Computed values

Experiment gives MgB2SnO6 (R-3) a volume of 9.55 Å³/atom (diffraction). At the PW91 level, dolomite-type MgB2SnO6 shows a volume per atom of 9.9 Å^3/atom.
At the GFN1-xTB (tight binding) level, Al2AsP (P-4m2) (+3% uniaxial strain along [001]) shows a volume per atom of 21.6 Å^3/atom.
At the GGA-PBE level, monoclinic MgZn5O6 (Cm) (under uniaxial strain of -1.2% in the [100] direction) shows a volume per atom of 12.3 Å^3/atom.
At the PET-OMat-S (machine-learned potential) level, TaNbRu6 (P4/mmm) (+0.75% biaxial strain in the (100) plane) shows a volume per atom of 14.9 Å^3/atom.
According to PET-MAD-S 1.6 (machine-learned potential), monoclinic Sr2PtPd3As4 (Cm) (biaxial ε∥ = -2.4%, (001) plane) has a volume per atom of 19.8 Å^3/atom.
According to GGA-PBEsol, tetragonal Y2SiWO8 (I-4) has a volume per atom of 11.5 Å^3/atom.
According to GGA-PBEsol, tetragonal Fe2Pt3Pd3 (P4mm) has a volume per atom of 14.2 Å^3/atom.
According to LDA, monoclinic Hf3NbAlSi3 (Pm) has a volume per atom of 16.3 Å^3/atom.
According to MACE-MPA-0 (machine-learned potential), orthorhombic FeMnB (Fmmm) has a volume per atom of 8.7 Å^3/atom.
According to vdW-DF-cx, tetragonal ordered In0.5Ga0.5Se (P4/mmm) has a volume per atom of 22.8 Å^3/atom.
According to GGA-PBE, TiMo3CN3 (P3m1) (-2.25% biaxial strain in the (11-20) plane) has a volume per atom of 9.9 Å^3/atom.
According to GFN1-xTB (tight binding), trigonal InGaAlAs3 (P3m1) has a volume per atom of 23.6 Å^3/atom.
According to r²SCAN, rhombohedral IrCo3Si4 (R3) has a volume per atom of 11.3 Å^3/atom.
According to MACE-MPA-0 (machine-learned potential), rhombohedral BeZnSeTe (R3m) has a volume per atom of 23.3 Å^3/atom.
At the MACE-MPA-0 (machine-learned potential) level, monoclinic InBAlN3 (P21) shows a volume per atom of 10.1 Å^3/atom.
According to GGA-PBEsol, monoclinic BaNi2GeAs (C2/m) (under uniaxial strain of -2% in the [010] direction) has a volume per atom of 19.5 Å^3/atom.
At the rev-vdW-DF2 level, orthorhombic SrHfPt2Ga2 (Imm2) (0.5 GPa) shows a volume per atom of 20.3 Å^3/atom.
Experimentally, unstrained CuGaO2 (R-3m) has a volume of 11.32 Å³/atom (diffraction). According to MACE-MPA-0 (machine-learned potential), rhombohedral CuGaO2 (R3m) (under uniaxial strain of +2.25% in the [11-20] direction) has a volume per atom of 12.6 Å^3/atom.
At the r²SCAN level, orthorhombic ordered Si0.5Ge0.5 (Imm2) shows a volume per atom of 21.4 Å^3/atom.
Experimentally, unstrained Mo6SnS8 (R-3) has a volume of 18.39 Å³/atom (diffraction). At the GFN1-xTB (tight binding) level, Chevrel-phase Mo6SnS8 (under uniaxial strain of -1.6% in the [0001] direction) shows a volume per atom of 18.6 Å^3/atom.
At the rev-vdW-DF2 level, tetragonal CuSnO2 (P4mm) (biaxial ε∥ = -0.5%, (001) plane) shows a volume per atom of 16.0 Å^3/atom.
In experiments on CoCr2O4 (Fd-3m), the volume is 10.34 Å³/atom (diffraction). At the GGA-PBEsol level, spinel CoCr2O4 (Fd-3m) shows a volume per atom of 10.2 Å^3/atom.
According to PET-OMAD-S (machine-learned potential), trigonal Al6P5As (P3m1) (3 GPa) has a volume per atom of 20.1 Å^3/atom.
At the GFN1-xTB (tight binding) level, orthorhombic ordered Ga0.75Al0.25P0.5As0.5 (Amm2) (under uniaxial strain of -2.4% in the [010] direction) shows a volume per atom of 22.4 Å^3/atom.